First-principles data

According to PET-OMAD-S+D3(BJ) (machine-learned potential), ordered Mg$_{0.5}$Cd$_{0.5}$Te (P$\bar{4}$m2) (-1.2% biaxial strain parallel to (001)) has an atomic volume of 32.3 Å³/atom. According to HSE, GeO$_{2}$ (Pna2$_{1}$) (-1% uniaxial strain parallel to [100]) has an atomic volume of 16.1 Å³/atom. Experiment gives unstrained GeO2 (P42/mnm) a volume of 9.26 Å³/atom (diffraction). At the r²SCAN level, VFeRhPt (Pmmm) (remark: doubtful) shows an atomic volume of 13.7 Å³/atom. According to r²SCAN, Cr$_{2}$NiPt$_{5}$ (I4/mmm) has an atomic volume of 14.3 Å³/atom. At the SevenNet-0 (machine-learned potential) level, EuAgSF (P4/nmm) shows an atomic volume of 19.0 Å³/atom. At the GGA-PBEsol level, Zr3FeRh2 (P4/mmm) shows an atomic volume of 16.6 Å³/atom. According to SevenNet-0 (machine-learned potential), ScSnTe (P4/nmm) (+0.5% biaxial strain parallel to (001)) has an atomic volume of 25.5 Å³/atom. According to PET-OMAD-S (machine-learned potential), K$_{2}$SnNbO$_{6}$ (Fm$\bar{3}$m) has an atomic volume of 13.2 Å³/atom. At the PET-OMat-S (machine-learned potential) level, Ag$_{2}$CdSnSTe$_{3}$ (Cm) (-2% uniaxial strain parallel to [010]) shows an atomic volume of 32.0 Å³/atom. According to GGA-PBEsol, MoW3O12 (Cm) has an atomic volume of 13.9 Å³/atom. According to MS1, RhPt (P4/nmm) has an atomic volume of 14.2 Å³/atom. At the r²SCAN+rVV10 level, YNi (Pm$\bar{3}$m) shows an atomic volume of 18.9 Å³/atom. Measurements on YNi (Pnma) find a volume of 20.34 Å³/atom (diffraction). At the GGA-PBEsol level, ordered MnAs$_{2.5}$P$_{1.5}$ (P1) shows an atomic volume of 16.3 Å³/atom. According to HSE, LaZnSi (P$\bar{6}$m2) (+1% biaxial strain parallel to (0001)) has an atomic volume of 23.0 Å³/atom. According to mBEEF, Mo$_{2}$SnC (P$\bar{6}$m2) has an atomic volume of 14.2 Å³/atom. According to GGA-PBEsol, La$_{4}$HfZr$_{3}$Ge$_{4}$ (C2/m) has an atomic volume of 24.3 Å³/atom.